At the DFT-HSE06 level, Mg6Bi3As (space group Ia-3) shows a calculated minimum direct band gap of 1.05 eV.
At the r2SCAN+U level, CuFeSc2O5 (space group P-6m2) shows a calculated minimum direct band gap of 0.97 eV.
In the lab, Ca2Os2O7 (weberite, orthorhombic, Imma) shows a band gap of 0.24 eV (20 K, optical reflectance). According to DFT-HSE06, Ca2Os2O7 (space group Fd-3m) has a calculated minimum direct band gap of 1.77 eV, a density ρ of 7.10 g/cm^3 and an energy relative to the most stable decomposition products of 19 meV/atom.
According to r2SCAN+U, olivine lithium manganese phosphate has a calculated minimum direct band gap of 4.47 eV.
According to DFT-r2SCAN, Y6O8(O2) (space group C2/m) has a calculated minimum direct band gap of 4.54 eV.
At the DFT-HSE06 level, HgGaTeSeBr (space group Cm) shows a calculated minimum direct band gap of 2.16 eV and a calculated band gap with SOC of 2.02 eV.
At the DFT-r2SCAN level, BaB5O7N (space group Pna21) shows a calculated minimum direct band gap of 7.83 eV.
At the r2SCAN+U level, Fe2Ti2O7 (space group Cm) shows a calculated minimum direct band gap of 2.38 eV.
According to DFT-HSE06, BeMnO2 (space group Pna21) has a calculated minimum direct band gap of 4.27 eV, a density ρ of 4.20 g/cm^3 and an energy relative to the most stable decomposition products of 52 meV/atom.
According to DFT-HSE06, MgMo2O4 (space group I-4m2) has a calculated minimum direct band gap of 2.12 eV.
At the r2SCAN+rVV10 level, vanadium diselenide (space group Pa-3) shows a calculated minimum direct band gap of 0.64 eV.
According to DFT-r2SCAN, niobium dioxide (space group P21) (nonmagnetic calculation) has a calculated minimum direct band gap of 0.52 eV.